monoclinic CdO$_4$Zn$_3$ (Cm), (001)-plane biaxial strain: +2.4%; PBE0@PBE; calculated band gap 2.60 eV [experiment: CdO4Zn3 (alloy, P63mc): band gap = 2.46 eV (film, near-band-edge luminescence)]
trigonal GaInP$_2$ (P3m1); HSE06+D3(BJ); calculated band gap 1.51 eV [experiment: GaInP2 (alloy, F-43m): band gap = 1.9 eV (295 K)]
cubic perovskite lead(II) titanate, optimized from Pm-3m input geometry; GW (G₀W₀@PBE); calculated band gap 2.83 eV
B20 iron monosilicide; HSE06 hybrid DFT (remark: doubtful: the step to a band edge, which was taken from another method's bands, may not hold here); calculated band gap 1.45 eV [experiment: band gap = 0.06 eV (cubic, approximate, below 100 K; gap closes at higher temperature)]